Simulation summary

Formula  Symmetry  Case  experiment  Method  Result
3R-S$_2$Ta  R3m  -  S2Ta (hexagonal, P63/mmc): density 6.86 g/cm³  vdW-DF3-opt2  mass density 7.07 g/cm3; energy relative to the most stable decomposition products -3 meV atom⁻¹; density of states at the Fermi level 0.79 per eV per atom
Ni$_6$SiTi  Fm$\bar{3}$m  -  -  DFT-r2SCAN  mean atomic volume 10.9 Å³ per atom
GeSc(010) surface  Cmcm  -  -  DFT-r2SCAN  adsorption energy of intact N$_2$ (r²SCAN) -0.55 eV
ZrTaC2  R-3m  -  -  DFT (LDA)  mean atomic volume 11.5 Å³ per atom
Ag$_2$F$_2$MoNb$_2$O$_8$(010) surface  Aem2  -  -  r2SCAN+rVV10  ionization potential (semilocal DFT) 8.46 eV; electron affinity (semilocal DFT) 6.78 eV
Hf$_2$Lu$_2$N$_3$  R$\bar{3}$m  -  -  DFT-r2SCAN  mean atomic volume 14.2 Å³ per atom
CsHf6O2N7  C2/m  -  -  r2SCAN+rVV10  E$_f$ -2.14 eV atom⁻¹
orthorhombic Mo$_3$O$_{12}$Y$_2$  Pbcn  -  -  derived from the study of a defect (r2SCAN, against HSE06's band edges), and from the study of self-trapping (r2SCAN, with the carrier's self-interaction removed)  hole-to-proton replacement energy -1.68 eV
Rb2MoS4  Pnma  (001) surface  -  r2SCAN+rVV10  ionization potential (IP) 5.16 eV
Cd$_2$OsPd$_2$Zr$_2$(001) surface  I4/mmm  slab: large  -  RPBE  adsorption energy of CO calculated with the RPBE functional -0.01 eV
Bi$_2$PdPt(11$\bar{2}$0) surface  P$\bar{3}$m1  sites: 2  -  the study of adsorption in the RPA (on RPBE's orbitals and structures)  RPA energy of atop CO relative to its most stable non-atop site -0.17 eV
NaLa(O2)2  Pc  -  -  DFT-r2SCAN  net spin moment 0.00 μ_B/atom
CSi  Pnnm  -  CSi (R3m): volume 10.36 Å³/atom (diffraction)  DFT-HSE06  mean atomic volume 10.4 Å³ per atom
AlB31N32  P-43m  -  -  DFT-r2SCAN  bulk modulus K 381 GPa
Cu$_2$O$_3$Ti  Cm  -  -  DFT-r2SCAN  E$_f$ -1.88 eV atom⁻¹
Cs3FeMo2(SO4)6  P-3  -  -  r2SCAN+U  E$_f$ -1.85 eV atom⁻¹
Bi$_2$Se$_3$  P6$_3$mc  -  -  r2SCAN+rVV10  sliding energy barrier 1.83 meV Å⁻²; barrier height for layer gliding (at the higher-barrier gap where there are two) 1.83 meV Å⁻²
Br$_3$PtS$_4$SbSi  P$\bar{1}$  B on the Si site (B$_\text{Si}$)  -  the study of a defect (r2SCAN+rVV10, along one configuration coordinate)  acceptor-related photoluminescence bandwidth (room temperature) 0.32 eV; defect Huang-Rhys factor S 13.0
MgS  P4/m  -  MgS (Fm-3m): bulk modulus 78.9 GPa (powder, high-pressure equation of state)  DFT-r2SCAN  bulk modulus K 73 GPa
LiN$_{27}$V$_{26}$  P$\bar{6}$m2  -  -  DFT-r2SCAN  mass density 6.19 g/cm3; energy relative to the most stable decomposition products 32 meV atom⁻¹; cohesive energy (E$_{coh}$) 5.96 eV atom⁻¹; density of states at the Fermi level 0.09 per eV per atom
NaPd3AsP5  Cc  -  -  DFT-HSE06  calculated smallest valence-to-conduction band separation at the same k-point 1.17 eV
Ba2Zr11ZnAl2Bi2  I4/mmm  -  -  DFT-r2SCAN  mass density 6.66 g/cm3; energy relative to the most stable decomposition products 73 meV atom⁻¹; cohesive energy (E$_{coh}$) 4.81 eV atom⁻¹; density of states at the Fermi level 0.80 per eV per atom
Co$_2$NiSn$_3$(001) surface  Cmmm  -  -  DFT-r2SCAN  adsorption energy of intact H$_2$S (r²SCAN) -0.44 eV
CuMoO$_6$V  C2/m  -  -  r2SCAN+U+rVV10  mean atomic volume 11.4 Å³ per atom
Ag4Zn3  I4/mmm  (001) surface  -  DFT-r2SCAN  specific surface energy 0.97 J/m^2
NbO-type NW  -  -  NW (phase not stated): Young's modulus 390 GPa (single crystal)  DFT-r2SCAN  modulus of elasticity in shear 246 GPa; Young's modulus E 604 GPa
LiMg4Zn2AlO8  I4/mmm  -  -  DFT-HSE06  calculated band gap 4.51 eV
Ag2BeSnS4  I-42m  -  -  DFT-r2SCAN  mass density 4.63 g/cm3; energy relative to the most stable decomposition products 36 meV atom⁻¹; cohesive energy (E$_{coh}$) 3.59 eV atom⁻¹
MnO(0001) surface  P6$_3$/mmc  on: cation  -  r2SCAN+U  O adsorption energy at a metal or metalloid cation site 1.90 eV
AlSe$_3$Si$_2$Zr$_3$  Pmmn  -  -  DFT-r2SCAN  area-averaged γ of the equilibrium crystal shape (ECS) 0.55 J/m^2; surface area fraction of the dominant form on the equilibrium crystal shape 72 %; flatness of the Wulff polyhedron 5.13; crystal elongation from the Wulff construction 1.03; Wulff crystal sphericity 0.61; energy of formation for a particle 5 nanometres in size -1.019 eV atom⁻¹
Br$_2$Cl$_{14}$CsMg$_5$Rb$_5$  Cmc2$_1$  -  -  r2SCAN+rVV10  net spin moment 0.00 μ_B/atom
Cu$_4$Si$_2$Zr  P4$_2$/mnm  elements: metals  -  DFT-r2SCAN  lowest energy change on exchanging the positions of two dissimilar atoms 1.55 eV